First-principles data

1. ZnSO4·7H2O (No. 19): DFT (LDA) E_f -1.40 eV/atom [experiment: formation enthalpy -3077 kJ/mol for ZnSO4(H2O)7 (orthorhombic)]
2. CsIO3 (cesium iodate) (No. 160): r2SCAN+D4 E_f -1.05 eV/atom [experiment: CsIO3 (phase not stated): formation enthalpy -526.3 kJ/mol (298 K)]
3. cesium cadmium tin selenide (Cs2CdSn3Se8) (No. 19): LAK E_f -0.77 eV/atom
4. I4STl6 (No. 128): MS2 E_f -0.51 eV/atom [experiment: formation enthalpy -595 kJ/mol (at 298 K, by electromotive force measurements)]
5. MgCr2O4 (magnesium chromite) (No. 63): revPBE E_f -1.99 eV/atom [experiment: MgCr2O4 (spinel, Fd-3m): formation enthalpy -1771.1 kJ/mol (298 K)]
6. ThOTe (thorium oxytelluride) (No. 129): B3LYP (remark: it relaxed far from the starting structure) E_f -2.94 eV/atom
7. yttrium nickel silicide (YNiSi3) (No. 65): optB86b-vdW E_f -0.72 eV/atom
8. B2 AuY (No. 221): revPBE E_f -0.87 eV/atom
9. InPS4 (I-4): revPBE E_f -0.34 eV/atom
10. OS6Sn2Sr2Zn (No. 113): PBE+D3 E_f -1.27 eV/atom
11. B2 CuY: DFT (r2SCAN) E_f -0.22 eV/atom [experiment: formation enthalpy -39 kJ/mol, or -0.2 eV/atom]
12. C15 LuRh2 (No. 227): DFT-PBEsol E_f -0.72 eV/atom
13. SbO2 (Pna21): MACE-MPA-0 (a learned potential that was trained on PBE), at its own relaxed structure and not DFT's E_f -1.32 eV/atom [experiment: formation enthalpy -907.5 kJ/mol for Sb2O4 (cervantite, 298.15 K)]
14. zircon-type yttrium orthovanadate: revTPSS E_f -3.03 eV/atom
15. YNi2B2C (yttrium nickel borocarbide) (No. 139): DFT (r2SCAN) E_f -0.56 eV/atom
16. C15 Ir2Lu: DFT-PBEsol E_f -0.78 eV/atom
17. LaAgSb2 (P4/nmm): PBE0 E_f -0.90 eV/atom
18. CdI2-type GeI2 (P-3m1): r2SCAN+D4 E_f -0.31 eV/atom [experiment: formation enthalpy -77.83 kJ/mol (powder, 298 K, solution calorimetry)]
19. AlB2-type yttrium diboride (No. 191): HSE06+D3 E_f -0.72 eV/atom
20. CsTi3Bi5 intermetallic (No. 191): HSE06, corrected for spin-orbit coupling E_f -0.34 eV/atom
21. cubic boron antimonide: hybrid DFT (HSE06) E_f 0.31 eV/atom
22. cubic Laves phase Ni2Sc: DFT-PBE E_f -0.53 eV/atom [experiment: formation enthalpy -129 kJ/mol (powder, direct synthesis calorimetry)]
23. Heusler Co2MnSi (No. 225), on the r2SCAN structure: RPA (remark: from ferromagnetic hcp Co and α-Mn) E_f -0.36 eV/atom [experiment: formation enthalpy -169.6 kJ/mol (powder, 298 K, high-temperature direct synthesis calorimetry)]
24. K2Si4O9 (P63/m): HSEsol E_f -2.83 eV/atom [experiment: K2Si4O9 (phase not stated): formation enthalpy -4315.8 kJ/mol (298 K)]